DFT results

vdW-DF-cx gives Ta2WSnS8 (P3m1) (on the lattice of Ta2WSnSe8) a near-Fermi-level density of states (DOS, window half-width ≈ 0.4 eV) of 0.387 states/eV per atom.

PET-OMAD-S+D3(BJ) (machine-learned potential) predicts that Ga2TeSe (P-6m2) (+1.2% uniaxial strain along [11-20]) has an average volume per atom of 25 Å³ per atom.

GGA-PBEsol predicts that Ag2CuIn (F-43m) has a C13 of 74.28 GPa, a C33 of 185.3 GPa, a C44 of 17.63 GPa, a Drude ħω_p (ab-plane component) of 8.658 eV, a Drude plasma energy ħω_p along the c axis of 8.667 eV and a product of resistivity and electron mean free path in the ab plane of 8.771 10⁻¹⁶ Ω m².

r²SCAN predicts that ordered W2Al0.75Ga0.25 (Immm, #71) has a highest Γ-point phonon frequency of the simulation cell of 350.6 cm⁻¹ and an enthalpy of mixing ΔH_mix from the I4/mmm end members W2Al and W2Ga of 0.061 meV atom⁻¹.

r2SCAN+SOC predicts that Ta2Nb2CN3 (P3m1, #156) has an average volume per atom of 11 Å³ per atom.

r²SCAN gives Al2GaP3 (Imm2, #44) an average volume per atom of 20 Å³ per atom.

GGA-PBEsol predicts that InAuTi (P63/mmc, #194) has a bulk modulus B of 130 GPa.

HSE06 gives Cd2Pd3 (I4/mmm, #139) a formation energy from the elements of -0.5 eV atom⁻¹.

r²SCAN predicts that AlCuW (Imma, #74) has a ρ(300 K) of 26 μΩ-cm.

r²SCAN gives Sn2Ru (I4/mcm, #140) (+1.6% (100) biaxial strain) an average volume per atom of 20 Å³ per atom. Measurements on unstrained Sn2Ru (I4/mcm) find a volume of 19.37 Å³/atom (diffraction).

GGA-PBEsol gives Tl3Sr2BaS3Cl3 (Cm, #8) (-1% (001) biaxial strain) (remark: without LO-TO splitting) a highest-frequency Γ mode without LO–TO splitting of 223 cm⁻¹.

HSE06 gives Ga2S3 (Pbcn) (remark: without LO-TO splitting) a highest-frequency Γ mode without LO–TO splitting of 403 cm⁻¹. Experiment gives Ga2S3 (Cc) a highest zone-centre phonon of 407 cm⁻¹ (powder, Raman scattering).

MACE-MPA-0 (machine-learned potential) predicts that AgNiY2 (Amm2, #38) has an average volume per atom of 23 Å³ per atom.

HSE06+BSE gives InYGe2O7 (C2, #5) (-2% (001) biaxial strain) a real part of the complex refractive index at 589 nm with excitonic effects of 1.943.

GGA-PBEsol predicts that Cu2ScMg (P4/mmm, #123) has a lowest zone-centre optic mode frequency (negative when imaginary) of 112.9 cm⁻¹, a basal-plane resistivity due to electron-phonon scattering at room temperature of 13.04 μΩ-cm, a c-axis electron-phonon resistivity at room temperature of 10.78 μΩ-cm, an e-ph coupling constant of 0.357 and an electronic mean free path ℓ at room temperature of 8.021 nm.

HSE06 gives Co3MoSi4 (R3, #146) a formation energy from the elements of -0.2 eV atom⁻¹.

GGA-PBEsol gives TiBaAs2 (P63/mmc, #194) (+3.6% equibiaxial strain in (0001), other strain components zero) a near-Fermi-level density of states (DOS, window half-width ≈ 0.2 eV) of 0.324 states/eV per atom, an E_strain of 24.31 meV atom⁻¹ and a mean in-plane stress σ_∥ (positive = tensile) of 4.288 GPa.

GGA-PBEsol gives Mg2HfTiO6 (R3) (remark: doubtful) a directionally averaged hole effective mass (harmonic mean) of 2.674 m₀.

GGA-PBEsol predicts that LaY3Sb2Se2 (Pm) (-0.5% biaxial strain in the (100) plane) has a lowest zone-centre optic mode frequency (negative when imaginary) of 64.02 cm⁻¹.

TM predicts that MgCd3Zn2Se6 (P3m1) has an electron band mass of 0.11 m₀.

MACE-MPA-0 (machine-learned potential) gives Os3Sc3Ge2Si (P-62m, #189) a bulk modulus B of 174 GPa.

HSE06 gives BaYF5 (P4/mmm) (-0.75% biaxial strain in the (001) plane) a computed bandgap of 8.8 eV.

optB86b-vdW predicts that TiGe3Te8 (P2, #3) (remark: doubtful: it includes the strain energy of another functional's geometry) has a formation energy from the elements of -0.1 eV atom⁻¹.

LDA gives Se3S (P1, #1) (remark: doubtful: it relaxed to a cell whose proportions differ from the given one's by over 8%) an average volume per atom of 25 Å³ per atom.